Calculated properties

[HSE] tetragonal LaMn2Ga2 (I4/mmm) (remark: not the ground state): elastic constant C13 = 48.65 GPa, elastic constant C33 = 94.80 GPa, elastic constant C44 = 54.82 GPa, largest local magnetic moment (spin contribution) = 4.419 μ_B, Poisson's ratio νH in the Hill approximation = 0.227, aggregate compressional wave velocity VP = 4.564 km/s
[GGA-PBEsol] trigonal Li2SrSe2 (P-3m1): formation energy = -1.6 eV per atom
[HSE] cubic CdRh2In (Fm-3m): lowest q = 0 optical phonon frequency ν_opt (minus sign if imaginary) = 160.6 cm-1
[SCAN] cubic KVBr6 (F-43m) (remark: doubtful: it includes the strain energy of another functional's geometry): formation energy = -1.2 eV per atom
[r²SCAN] tetragonal Ag9Li (P4/mmm): atomic volume = 17 A^3/atom
[r²SCAN] rhombohedral Cs2B2ZrO6 (R-3m): effective mass of electrons = 1.04 m₀
[optB86b-vdW+U] rhombohedral RbCrS2 (R3m): largest local magnetic moment (spin contribution) = 3.241 μ_B
[GGA-PBEsol] rhombohedral Ba3La4Se9 (R3): polycrystalline shear modulus in the Voigt-Reuss-Hill approximation = 14.98 GPa, Young's modulus (Voigt–Reuss–Hill average) = 40.32 GPa, elastic constant C11 = 60.94 GPa, elastic constant C12 = 38.44 GPa, elastic constant C13 = 29.69 GPa
[GGA-PBEsol] monoclinic Y2Co2RhSi (C2/m): atomic volume = 15 A^3/atom
[r2SCAN+SOC] orthorhombic Rh3PtB4 (C222) (remark: doubtful: it includes the strain energy of another functional's geometry): formation energy = 0.0 eV per atom
[GGA-PBEsol] VSe2 (Pbca), on the lattice of HfSe2: net magnetic moment μ = 0.3 μB/atom
[LDA] tetragonal Ta3Pd2Zn (P4mm): theoretical bandgap = 0.0 eV
[GGA-PBEsol] hexagonal Mo2RhC (P63/mmc): formation energy = -0.1 eV per atom
[r2SCAN-L] tetragonal AgCuIn2 (I4/mmm): atomic volume = 19 A^3/atom
[GGA-PBEsol] wolframite InTaO4 (P2/c) (remark: without LO-TO splitting): highest optical phonon frequency at Γ = 801 cm-1; vs expt.: highest zone-centre phonon 829 cm⁻¹ (powder, Raman scattering)
[GGA-PBEsol] hexagonal Ag2GaAlO4 (P-6m2) (remark: without LO-TO splitting): highest optical phonon frequency at Γ = 765 cm-1
[HSE] Zn2PbGeP4 (I-4): theoretical bandgap = 1.2 eV
[SevenNet-l3i5 (machine-learned potential)] orthorhombic Sn2SiGe3 (Imm2): atomic volume = 27 A^3/atom
[optB88-vdW] cubic Li2PtH6 (Fm-3m), +1.2% biaxial strain in the (001) plane: atomic volume = 8 A^3/atom
[LDA] tetragonal CaRh2GaSi (I4mm): formation energy = -0.9 eV per atom
[rVV10] orthorhombic InBiS3 (Cmc21): formation energy = -0.5 eV per atom
[r²SCAN] Pd2Cl5F3 (Cm), -3.6% biaxial strain in the (001) plane: strain energy per atom = 12.44 meV atom⁻¹, mean biaxial stress (tension positive) = -2.985 GPa
[HSE] PtP2O2 (R-3m), at 3 GPa: theoretical bandgap = 0.0 eV
[TM] cubic HfPdZn2 (F-43m): formation energy = -0.4 eV per atom